DFT results

[r2SCAN+rVV10] GeSe3 (Cc, no. 9): volume = 27.3 Å³/atom
[r²SCAN] Mg2NbN3 (Imm2): volume = 10.5 Å³/atom
[r²SCAN] NbYTlO2 (P1, no. 1): volume = 18.1 Å³/atom
[r2SCAN+rVV10] Bi3Sn2Cu (P4bm, no. 100): volume = 27.3 Å³/atom
[r2SCAN+U] Co2As2O5 (P-1): volume = 13.5 Å³/atom
[r2SCAN+U] Fe2O3 (P-6m2): volume = 16.4 Å³/atom; vs expt.: Fe2O3 (R-3c): volume 10.06 Å³/atom (diffraction)
[r²SCAN] ZrSi2N4 (P-3m1, no. 164): volume = 11.3 Å³/atom
[r2SCAN+U+rVV10] TiCF7 (I4/mmm, no. 139): volume = 12.2 Å³/atom
[r²SCAN] Sc3CoAs2 (Pnma): volume = 18.1 Å³/atom
[r²SCAN] Ba2Sr2BeO5 (P-1): volume = 17.9 Å³/atom
[r²SCAN] AlBe2CuFe2 (P4/mmm, no. 123): volume = 10.7 Å³/atom
[r2SCAN+rVV10] VTi2SiP5 (C2/m, no. 12): volume = 15.2 Å³/atom
[r²SCAN] Ta3Te (Cmcm, no. 63): volume = 24.5 Å³/atom
[r2SCAN+rVV10] naphthalene (C10H8): volume = 9.1 Å³/atom; vs expt.: volume 10.22 Å³/atom (173 K, diffraction)
[r2SCAN+U] FeCaO2 (I41/amd, no. 141): volume = 12.0 Å³/atom; vs expt.: FeCaO2 (P4/mmm): volume 12.69 Å³/atom (diffraction)
[r²SCAN] CuSrS2O6 (P21, no. 4): volume = 13.6 Å³/atom
[r²SCAN] Mg2SiO4 (P4122, no. 91): volume = 9.6 Å³/atom; vs expt.: Mg2SiO4 (Pnma): volume 10.37 Å³/atom (diffraction)
[r²SCAN] Ti4Fe4La8SiAs3N12 (Pm, no. 6): volume = 16.0 Å³/atom
[r2SCAN+U] Mo3Mn2O8 (P63mc, no. 186): volume = 11.5 Å³/atom; vs expt.: volume 11.48 Å³/atom (293 K, diffraction)
[r²SCAN] TiSi2 (I41/amd, no. 141), nonmagnetic calculation: volume = 14.2 Å³/atom; vs expt.: TiSi2 (Fddd): volume 14.14 Å³/atom (diffraction)
[r²SCAN] Ir4Si3 (Ia-3d, no. 230): volume = 13.8 Å³/atom
[r²SCAN] Ni2NbTi (P21/c, no. 14): volume = 13.7 Å³/atom
[r²SCAN] Mo9Ge (P-4m2): volume = 15.6 Å³/atom
[r²SCAN] SrW5Ge3 (P-1): volume = 19.4 Å³/atom